DFT results

Q: What does r2SCAN+U give for KBrF4 (I4/mcm)?
A: The G is 9 GPa and the modulus of elasticity is 23 GPa.

Q: What does r²SCAN give for the Ba-Mg-Pb compound BaMg3Pb9 (C2/m)?
A: The G is 10 GPa and the modulus of elasticity is 27 GPa.

Task: estimate the r²SCAN result for Eu2OsH5 (europium osmium hydride) (I4mm).
Answer: G 34 GPa and modulus of elasticity 85 GPa

Q: What does r2SCAN+rVV10 give for the Ce-Pd-Bi compound CePdBi (F-43m)?
A: The G is 37 GPa and the modulus of elasticity is 96 GPa.

Q: What does r2SCAN+rVV10 give for YBi3O6 (yttrium bismuth oxide) (R-3)?
A: The G is 33 GPa and the modulus of elasticity is 83 GPa.

Task: estimate the r²SCAN result for the Hf-Rh-Al compound HfRh6Al5 (Cmmm).
Answer: G 78 GPa and modulus of elasticity 209 GPa

Q: What does r²SCAN give for LaSI (Pbca)?
A: The G is 17 GPa and the modulus of elasticity is 45 GPa.

Q: What does r2SCAN+rVV10 give for CaHg2Se2S (Cmc2_1)?
A: The G is 7 GPa and the modulus of elasticity is 20 GPa.

Task: estimate the r²SCAN result for Mg2ZnO3 (magnesium zinc oxide) (Immm).
Answer: G 111 GPa and modulus of elasticity 274 GPa

Q: What does r2SCAN+rVV10 give for Ti4C3N (R-3m)?
A: The G is 214 GPa and the modulus of elasticity is 510 GPa.

Q: What does r2SCAN+rVV10 give for PtSe4 (platinum selenide) (P2_1/c)?
A: The G is 20 GPa and the modulus of elasticity is 51 GPa.

Task: estimate the r²SCAN result for Y4TiN5 (yttrium titanium nitride) (Immm).
Answer: G 133 GPa and modulus of elasticity 322 GPa

Q: What does r²SCAN give for Ba2PbOsO6 (barium lead osmium oxide) (C2/m)?
A: The G is 23 GPa and the modulus of elasticity is 63 GPa.

Q: What does r2SCAN+rVV10 give for ordered MgTe0.75S0.25 (Pmn2_1)?
A: The G is 14 GPa and the modulus of elasticity is 38 GPa.

Task: estimate the r²SCAN result for AgCrHfS4 (Imma).
Answer: G 28 GPa and modulus of elasticity 75 GPa

Task: estimate the r²SCAN result for Ti2SiN (P63/mmc).
Answer: G 123 GPa and modulus of elasticity 305 GPa

Task: estimate the r²SCAN result for LiMgPdSn-type MnFeCoGe.
Answer: G 97 GPa and modulus of elasticity 251 GPa

Q: What does r2SCAN+rVV10 give for Li5AlSi2O8 (Pc)?
A: The G is 52 GPa and the modulus of elasticity is 131 GPa.

Q: What does r²SCAN give for EuAlF5 (europium aluminum fluoride) (Immm)?
A: The G is 28 GPa and the modulus of elasticity is 76 GPa.

Q: What does r²SCAN give for Zr3TaC4 (zirconium tantalum carbide) (Pm-3m)?
A: The G is 197 GPa and the modulus of elasticity is 471 GPa.

Task: estimate the r²SCAN result for Ti3AlC2 MAX phase.
Answer: G 139 GPa and modulus of elasticity 326 GPa
Measurements on it find a shear modulus of 124 GPa (295 K, pulse-echo ultrasound) and a Young's modulus of 297 GPa.

Q: What does r²SCAN give for SrS3 (strontium sulfide) (P-42_1m)?
A: The G is 26 GPa and the modulus of elasticity is 64 GPa.

Q: What does r²SCAN give for MgSb2(PO4)2(OH)2 (P1)?
A: The G is 17 GPa and the modulus of elasticity is 43 GPa.

Task: estimate the r²SCAN result for Ag16Hg8Ge7WS32 (P1).
Answer: G 14 GPa and modulus of elasticity 40 GPa